formula	space group	system	functional	remark	result	observed
LaPt3Cu2	P6/mmm	on the lattice of LaNi3Cu2	r²SCAN	-	ρλ product along [001] 7.777 10⁻¹⁶ Ω m²	-
trigonal CdAs<sub>2</sub>	No. 164	-	r²SCAN	-	density of states within about 0.4 eV of the Fermi energy 0.343 states/eV per atom	-
Mg4Hg3O7	I4/mmm	-	PET-OMAD-S (machine-learned potential)	-	bulk modulus B 113 GPa	-
rhombohedral YPd<sub>2</sub>Al	No. 166	-	PBEsol	-	bulk modulus B 99 GPa	-
monoclinic ordered W<sub>0.625</sub>Mo<sub>0.375</sub>	No. 6	-	MACE-MPA-0 (machine-learned potential)	-	bulk modulus B 268 GPa	-
rhombohedral Sc<sub>2</sub>SeTe<sub>2</sub>	No. 166	-	r2SCAN+rVV10	-	lowest ω<sub>opt</sub>(Γ) (< 0 if imaginary) 54.65 cm⁻¹	-
trigonal AlGeO<sub>3</sub>	No. 162	-	optPBE-vdW	-	harmonic mean of the directional hole effective masses 0.670 m0; shear modulus (VRH average) 67.37 GPa; modulus of elasticity (Hill average) 172.4 GPa; single-crystal elastic constant C11 301.2 GPa; single-crystal elastic constant C12 80.75 GPa	-
alpha-SnS	Pnma	+1% biaxial strain in the (100) plane	r²SCAN	-	atomic volume 26 Å³ per atom	unstrained SnS (Pnma): volume = 24.54 Å³/atom (diffraction)
Sr2EuCaMg2	I4/mmm	-	PBEsol	not the ground state	density of states within about 0.4 eV of the Fermi energy 1.800 states/eV per atom; spin polarization P close to the Fermi level 46.25 %; shear modulus (VRH average) 11.50 GPa; modulus of elasticity (Hill average) 28.70 GPa; single-crystal elastic constant C11 38.33 GPa; single-crystal elastic constant C12 3.71 GPa	-
tetragonal Hf<sub>5</sub>Ni	No. 123	-	r²SCAN	-	density of states within about 0.2 eV of the Fermi energy 0.956 states/eV per atom	-
BaSiF6	R-3m	+3% uniaxial strain along [0001]	HSE06	-	calculated electronic band gap 9.9 eV	-
rhombohedral Cs<sub>4</sub>ZnSb<sub>2</sub>	No. 166	-	r2SCAN+SOC	-	calculated electronic band gap 1.2 eV	-
rhombohedral ScLiO<sub>2</sub>	No. 166	-	PET-OMat-S (machine-learned potential)	-	lowest ω<sub>opt</sub>(Γ) (< 0 if imaginary) -207.5 cm⁻¹	-
cotunnite HfO<sub>2</sub>	No. 62	uniaxial strain ε = -1% along [010]	HSE06+BSE	-	589 nm refractive index with excitonic contributions included 2.345	unstrained HfO2 (phase not stated): refractive index = 1.95 (infrared)
cubic ordered Mg<sub>0.5</sub>Zn<sub>0.5</sub>Y	No. 225	-	WC	-	lowest ω<sub>opt</sub>(Γ) (< 0 if imaginary) 95.83 cm⁻¹	-
tetragonal Li<sub>2</sub>AlBSe<sub>4</sub>	No. 82	-	r²SCAN	-	static k value 7	-
rhombohedral SrS<sub>2</sub>O<sub>6</sub>	No. 146	-	r2SCAN+D3(BJ)	-	ΔE<sub>f</sub> -1.9 eV atom⁻¹	-
trigonal Li<sub>3</sub>TbBi<sub>2</sub>	No. 164	-	r²SCAN	-	net magnetization 1.0 μB per atom	-
trigonal RbKZn<sub>2</sub>As<sub>2</sub>	No. 164	using the RbKZn<sub>2</sub>P<sub>2</sub> cell parameters	r²SCAN	-	calculated electronic band gap 0.9 eV	-
rhombohedral ZnTlAsSe	No. 160	-	r2SCAN-L	-	ΔE<sub>f</sub> -0.3 eV atom⁻¹	-
BaCa3ZnAg	Imm2	-	optB86b-vdW	doubtful: it includes the strain energy of another functional's geometry	excess enthalpy over a mechanical mixture of P4mm BaCa<sub>3</sub>Zn<sub>2</sub> and P4mm BaCa<sub>3</sub>Ag<sub>2</sub> 5.228 meV atom⁻¹	-
GaAs	P42/mnm	-	LDA	-	atomic volume 24 Å³ per atom	GaAs (F-43m): volume = 22.59 Å³/atom (diffraction)
tetragonal Be<sub>2</sub>ZnCdSe<sub>4</sub>	No. 82	-	r2SCAN+D4	-	harmonic mean of the directional hole effective masses 0.364 m0; max. Γ phonon freq. (computed cell) 509.8 cm⁻¹; excess enthalpy over a mechanical mixture of I-42d BeCdSe<sub>2</sub> and I-42d BeZnSe<sub>2</sub> 10.79 meV atom⁻¹	-
monoclinic Zn<sub>5</sub>Se<sub>3</sub>STe	No. 8	-	PBEsol	-	longitudinal sound velocity v<sub>l</sub> (polycrystalline) 4.388 km/s; polycrystalline transverse sound velocity 2.329 km/s; Debye temperature from elastic wave velocities 273.7 K	-